{"compound": "rock-salt PbSe", "space_group": "Fm-3m", "method": "PET-MAD-S 1.6 (machine-learned potential)", "mean atomic volume [Å³ per atom]": 29.6, "measured": "volume = 28.45 Å³/atom (120 K, diffraction)"}
{"compound": "orthorhombic silicon(IV) oxide", "space_group": "Imma", "system": "neutral vacant Si site (Va_Si), oxygen-rich, 36 atoms/cell", "method": "LDA", "remark": "doubtful: it includes the strain energy of another functional's geometry", "E_form [eV]": 7.95}
{"compound": "ordered Mo0.75W0.25Se2", "system": "sheet", "method": "HSE06@PBE", "electron affinity χ [eV]": 3.33}
{"compound": "orthorhombic silicon(IV) sulfide", "system": "neutral antisite S on the Si sublattice (S_Si), sulfur-rich, 36 atoms/cell", "method": "r2SCAN+D3(BJ)", "E_form [eV]": 1.87}
{"compound": "rocksalt titanium(III) nitride", "space_group": "Fm-3m", "system": "substitutional Zr on the Ti site (Zr_Ti), substituted fraction x = 1/16", "method": "LDA", "cell parameter a [Å]": 4.203, "⟨dNN⟩ (dopant site, 6-fold coordination) [Å]": 2.160, "ΔV/V (per-atom volumes) [%]": 1.962}
{"compound": "monoclinic Bi2Sb2Se3Te2S", "space_group": "Cm", "method": "PBE+D3(BJ)", "excess enthalpy over a mechanical mixture of Cm Bi2Sb2Se3Te3 and Cm Bi2Sb2Se3S3 [meV per atom]": 19.34}
{"compound": "monoclinic ordered Al0.5Ga0.5Sb", "space_group": "Cm", "method": "MACE-MPA-0 (machine-learned potential)", "mean atomic volume [Å³ per atom]": 29.8}
{"compound": "theta-aluminium oxide", "space_group": "C2/m", "system": "(001) surface, film thickness 22.0 Å", "method": "PW91", "electron affinity χ [eV]": 3.80, "measured": "Al2O3 (phase not stated): electron affinity = 1.92 eV"}
{"compound": "cubic CsRbTeBr6", "space_group": "F-43m", "system": "neutral vacant Te site (Va_Te), 36-atom supercell, referenced to the pure elements", "method": "PBE+D3", "remark": "doubtful: it includes the strain energy of another functional's geometry", "E_form [eV]": 4.37}
{"compound": "rocksalt baria", "system": "(110) surface, film thickness 7.9 Å", "method": "PBEsol", "remark": "doubtful: it includes the strain energy of another functional's geometry", "surface energy γ [J m-2]": 0.67}
{"compound": "orthorhombic PdAuSn8", "space_group": "C222", "system": "(010) surface, film thickness 17.4 Å", "method": "PBE", "work function Φ [eV]": 4.10}
{"compound": "trigonal Sn2GePb", "space_group": "P3m1", "system": "(11-20) surface, film thickness 9.0 Å", "method": "LDA", "remark": "doubtful", "work function Φ [eV]": 4.10}
{"compound": "Pb2CGe", "space_group": "P63mc", "system": "(10-10) surface, 7.1 Å film", "method": "PBEsol", "N(E) within ~0.2 eV of EF [states/eV per atom]": 0.493}
{"compound": "Mg3H2Cl4", "system": "(100) film, about 7 Å thick (on the ordered crystal's own axes)", "method": "PBE+D3(BJ)", "valence band maximum below the vacuum level [eV]": 7.59}
{"compound": "CuO", "space_group": "P42/mmc", "method": "PBEsol", "N(E) within ~0.2 eV of EF [states/eV per atom]": 0.550, "average vF [10⁵ m/s]": 2.998}
{"compound": "orthorhombic Cd2Hg2ZnS5", "space_group": "Imm2", "system": "(100) surface, film thickness 6.1 Å", "method": "PBEsol", "valence band maximum below the vacuum level [eV]": 5.65}